Calculated properties

Hf₂TiSe₄Te₂ [P3m1, no. 156], (0001) plane strained biaxially by +2.4%, remaining dimensions unchanged by rev-vdW-DF2 (remark: doubtful) -> electronic density of states near the Fermi level (within about 0.2 eV) 0.169 states/eV per atom
SnSi₂O₆ [C222, no. 21], +3% (001) biaxial strain by rigid-ion Morse (force field) -> average volume per atom 17 Å³ per atom
t-HfO₂ by DFT-PBEsol (remark: doubtful: it includes the strain energy of another functional's geometry) -> formation enthalpy -3.6 eV/atom [observed: HfO2 (P21/c): formation enthalpy -1145 kJ/mol, or -3.955 eV/atom (298 K, Barin thermochemical tables)]
RuCuAl₄ [P4/mmm, no. 123], +1% (001) biaxial strain by DFT-r2SCAN -> average volume per atom 17 Å³ per atom
PbGe₃Se₄ [Pm, no. 6], (001) plane strained biaxially by +3%, remaining dimensions unchanged by GLLB-SC -> direction-averaged hole mass m_h (harmonic mean) 0.821 m_e
Ag₄VO₄ [I4̄, no. 82] by DFT-r2SCAN (remark: doubtful: it includes the strain energy of another functional's geometry) -> formation enthalpy -1.1 eV/atom
fluorite-type SiO₂ by PET-MAD-S 1.6+D3(BJ) (machine-learned potential) -> average volume per atom 8 Å³ per atom [observed: SiO2 (P3121): volume 12.62 Å³/atom (diffraction)]
Pb₂ZrHfO₆ [Pmm2, no. 25] by LAK -> effective mass of electrons 0.34 m_e
In [P6₃/mmc, no. 194] by DFT (LDA) -> ρ 7.679 g/cc, mean distance to the closest neighbouring atom 3.243 Å, a 3.243 Å, c-axis lattice parameter 5.452 Å, mean distance d_avg of the 12 nearest atoms from the In site 3.275 Å [observed: In (distorted ccp, I4/mmm): density 7.31 g/cm³]
anatase-type ZrO₂ by GW (G0W0@PBE) -> calculated direct gap E_g,dir 5.887 eV [observed: ZrO2 (monoclinic, P21/c): smallest direct gap 5.3 eV (electron energy loss spectroscopy)]
Pb5ZrCr4O15 [Cmm2] by PBE+U -> net spin moment 0.0 Bohr magnetons per atom
cristobalite-type BAsO4 [I-4] by DFT-PBE -> a 4.588 Å, c-axis lattice parameter 6.873 Å, ρ 3.438 g/cc, mean distance to the closest neighbouring atom 1.521 Å, shortest center-to-vertex distance in the O coordination polyhedron 1.481 Å, longest O bond length in the first coordination shell 1.481 Å [observed: a = 4.459, c = 6.796 Å (tetragonal), density 3.64 g/cm³]
Co2CuAl2 [R3m] by PET-OMat-S (machine-learned potential) -> formation enthalpy 0.0 eV/atom
Li₃Bi [P6₃/mmc, no. 194], +2.4% axial strain in the [112̄0] direction by DFT (LDA) -> average volume per atom 20 Å³ per atom
Ru₅Ni₃ [Pmm2, no. 25] by DFT-PBEsol -> formation enthalpy 0.1 eV/atom
TaNbC₂ [P3m1, no. 156] by PET-MAD-S 1.6 (machine-learned potential) -> compression modulus 238 GPa
Ba2HgSnH8 [P4mm] by PBE+D3(BJ) -> ρ 5.911 g/cc, mean distance to the closest neighbouring atom 2.193 Å, a 4.086 Å, c-axis lattice parameter 10.13 Å, mean distance d_avg of the 5 nearest atoms from the Hg site 2.034 Å
GeMnO₃ [R3̄, no. 148] by DFT (LDA) -> average volume per atom 12 Å³ per atom [observed: GeMnO3 (Pbca): volume 12.20 Å³/atom (diffraction)]
WNb₂VO₈ [Pm, no. 6], -3% axial strain in the [100] direction by DFT-PBEsol -> average volume per atom 11 Å³ per atom
BaSrTi₂O₆ [Fm3̄m, no. 225] by DFT-PBEsol -> compression modulus 182 GPa
Sr2TiMnO6 [P4/mmm], P4/mmm order with 67% unlike pairs by DFT-PBE -> net spin moment 0.3 Bohr magnetons per atom
AgSbF2Br2 [P4mm], -1% biaxial strain in the (001) plane by PBE+D3(BJ) -> electronic density of states near the Fermi level (within about 0.2 eV) 0.093 states/eV per atom, elastic strain energy 1.067 meV/atom, mean in-plane normal stress in the tension-positive convention -0.906 GPa
Ag2VNbO6 [Fm-3m], on the lattice of Na2VNbO6 by MACE-MPA-0 (machine-learned potential) -> lowest zone-centre optic mode frequency (negative when imaginary) -223.5 cm^-1
ω-Ta by PET-MAD-S 1.6 (machine-learned potential) (remark: without LO-TO splitting) -> highest Γ-point phonon frequency 146 cm^-1
HfZrGe2O8 [I-4m2] by HSE06@PBE -> calculated direct gap E_g,dir 6.209 eV
NiSBr, sheet by MS2 -> vacuum work function 5.1 eV
CaLa₂TiO₆ [P2₁/c, no. 14], -1.5% axial strain in the [010] direction by DFT (LDA) -> average volume per atom 13 Å³ per atom
W₃MoS₄Te₄ [Pm, no. 6] by PBE+D3(BJ) -> calculated bandgap 0.0 eV
KLiTa2O6 [R3] by DFT-PBEsol -> average volume per atom 12 Å³ per atom
TiNbRu₂ [P4/mmm, no. 123] by MS2 -> formation enthalpy -0.5 eV/atom
In₂PAs [P4̄m2, no. 115] by DFT (LDA) -> lowest zone-centre optic mode frequency (negative when imaginary) 56.42 cm^-1
Cs₂LiAlH₆ [Fm3̄m, no. 225] by SevenNet-l3i5 (machine-learned potential) -> formation enthalpy -0.2 eV/atom